DFT results

Calculations on rock-salt CaS (Fm-3m) with optB86b-vdW yield a volume of 22.6 Å³ per atom. When it is measured, the volume is 23.03 Å³/atom (diffraction).
With r2SCAN+rVV10, we obtain for AuCl₃ (P2₁/c, #14) a cohesive energy of 2.39 eV per atom.
Calculations on VOCl (Pmmn, #59) with PBE0 yield a lattice constant a of 3.303 Å, a lattice constant b of 3.758 Å and a lattice constant c of 8.930 Å. Experiment gives it a = 3.295 Å (powder X-ray Rietveld refinement, on the paper's own axes).
Calculations on CuN₃ (I4₁/a, #88) with DFT (r2SCAN) yield a volume of 12.6 Å³ per atom.
Calculations on K3SmGa3B12S12I (P6322) with DFT (r2SCAN) yield a volume of 21.1 Å³ per atom. When K3SmGa3B12S12I (P6322) is measured, the volume is 21.05 Å³/atom (293 K, diffraction).
Calculations on Cu₁₂Sb₄S₁₃ tetrahedrite with LAK yield a volume of 20.2 Å³ per atom. As measured, it has a volume of 19.00 Å³/atom (295 K, diffraction).
With PBE+D3, we obtain for chalcopyrite ZnGeAs₂ an energy of formation of -0.12 eV per atom. In experiments on it, the formation enthalpy is -0.19 eV/atom.
With SCAN, we obtain for spinel HgCr₂S₄ a calculated least direct gap of 0.36 eV. When it is measured, the optical gap is 1.4 eV (optical absorption edge).
Calculations on SrMg₃SiN₄ (I4₁/a, #88) with r2SCANh yield an energy of formation of -1.19 eV per atom.
With G0W0 and the Wannier-Mott model, for the lowest exciton, which may be dark or indirect, we obtain for CdIn2S4 (Fd-3m) (on the r2SCAN structure) (remark: estimated for the indirect exciton, with the direct one at 2.45 eV, and with the binding by the Wannier–Mott model) a calculated optical gap of 2.30 eV. Measurements on it find a band gap of 2.2 eV (single crystal, 0 K, electrical measurements).
With revPBE+D3, we obtain for FeB-type LaSi a volume of 24.4 Å³ per atom. In experiments on it, the volume is 25.16 Å³/atom (diffraction).
With DFT (PBEsol), we obtain for rock-salt YbTe an energy of formation of -1.54 eV per atom.